cubic Cs₂LiAlF₆ [Fm3̄m] / PBE0 / volume 15.5 Å³ per atom
pyrite-type MgTe₂ / r2SCAN meta-GGA / volume 29.6 Å³ per atom [observed: volume = 28.89 Å³/atom (diffraction)]